DFT results

| compound | space group | case | functional | remark | result | expt. |
|---|---|---|---|---|---|---|
| HfS2Se2Ti | Pm, no. 6 | - | r2SCAN+D3(BJ) | - | formation energy -1.6 eV per atom | - |
| Mg3Y3Au2Al | P-62m | - | vdW-DF3-opt2 | - | density of states within about 0.4 eV of the Fermi level 0.658 states/eV per atom | - |
| AgAu4Ni4PdSr2 | C2, no. 5 | - | DFT-PBEsol | - | formation energy -0.2 eV per atom | - |
| Pt5Zn4Zr | P4/mmm, no. 123 | - | DFT-r2SCAN | - | lattice constant a 2.907 Å; lattice constant c 17.58 Å | - |
| Mo2W3 | R-3m, no. 166 | - | PBEsol+DMFT | - | calculated band gap 0.0 eV | - |
| Rb2MnF5 | P4/mmm | - | DFT-r2SCAN | not the ground state | shear modulus (Hill average) 12.92 GPa; Young's modulus (Hill average) 33.03 GPa; elastic constant C11 42.21 GPa; elastic constant C12 4.64 GPa; elastic constant C13 14.68 GPa; elastic constant C33 90.47 GPa | - |
| In5Sn3 | P4/mmm, no. 123 | In-site Ag (site 1 of 3), 1-in-20 replacement | DFT-PBEsol | - | substitution energy 0.2 eV | - |
| PdCu3N | Pm-3m | As substituting for N, 1 in 7 | vdW-DF3-opt1 | doubtful: it includes the strain energy of another functional's geometry | substitution energy 1.5 eV | - |
| AgAu4Sn | C2/m, no. 12 | - | DFT-PBEsol | - | volume 18 Å³ per atom | - |
| platinum diselenide | R-3m, no. 166 | free-standing 2D crystal, 3L | r2SCAN+D3(BJ) | - | electron affinity 4.7 eV | - |
| Ge2NbSb2V | P4mm, no. 99 | neutral vanadium-on-Nb antisite, supercell size: 24 atoms | rev-vdW-DF2 | - | density of states within about 0.4 eV of the Fermi level 0.352 states/eV per atom | - |
| Al3Ga4InSb8 | Cm, no. 8 | - | DFT-PBEsol | - | calculated gap between filled and empty levels 0.038 eV | - |
| Ag3Al2Sr | P6/mmm, no. 191 | Ag-site Mg, 1-in-18 replacement | vdW-DF2 | - | density of states within about 0.4 eV of the Fermi level 0.499 states/eV per atom | - |
| CoV10 | C2/m, no. 12 | (100) face, film thickness 10.4 Å | r2SCAN+rVV10 | - | density of states within about 0.2 eV of the Fermi level 1.165 states/eV per atom | - |
| Co2Mo3RuSi3 | P3m1, no. 156 | (11-20) face, film thickness 3.9 Å | DFT-r2SCAN | - | surface energy 2.2 J/m² | - |
| LaPt2Zn2 | I4/mmm, no. 139 | Zn-site Ga, 10% Ga-doped | r2SCAN+D3(BJ)-ATM | - | density of states within about 0.4 eV of the Fermi level 0.438 states/eV per atom | - |
| HfCoSi | P4/nmm | (100) surface, 7.4 Å film | HISS | - | work function 4.0 eV | - |
| MoP3TaW | R3, no. 146 | neutral W interstitial, supercell size: 24 atoms | DFT (LDA) | - | density of states within about 0.4 eV of the Fermi level 0.436 states/eV per atom | - |
| PtRh2V3 | P4/mmm, no. 123 | (110) face, film thickness 5.7 Å | DFT-r2SCAN | - | work function 4.7 eV | - |
| CoPt | P4/nmm | - | HSE12s | doubtful: the cells may be in different spin or electronic states, so their differences needn't come from the stated change | net magnetic moment 1.3 μB per atom | CoPt (P4/mmm): saturation moment per atom 1.2 μB (magnetization) |
| In3GaAl4P8 | P3m1 | B substituting for Al (site 2 of 4), 1 in 12 | HISS | - | calculated widest gap near the Fermi level 1.921 eV; calculated gap between filled and empty levels 1.921 eV | - |
| AlMg3Pd4 | I4/mmm, no. 139 | neutral Al vacancy, 32-atom supercell, elemental reference states | BEEF-vdW | doubtful: it includes the strain energy of another functional's geometry | formation energy 2.1 eV | - |
| gallium(III) sulfide | Cm, no. 8 | Ga-site Zn (site 4 of 4), 1-in-12 replacement | r2SCAN+D3(BJ) | doubtful | net spin moment of the cell 0.333 μB; largest spin moment on one atom 0.054 μB | - |
| Nb2AlC MAX phase | P63/mmc | Mg substituting for Al, 1 in 8 | DFT-r2SCAN | - | lattice constant a 3.106 Å; lattice constant c 14.06 Å; mean distance from the doped site to its 12 nearest neighbours 3.018 Å; change in volume per atom 0.866 % | - |